Benchmark for MgEr4Ni (F-43m)

Lattice constant a
- calculated, GGA-PBE: 13.47 Å
- expt.: 13.543 Å (X-ray diffraction)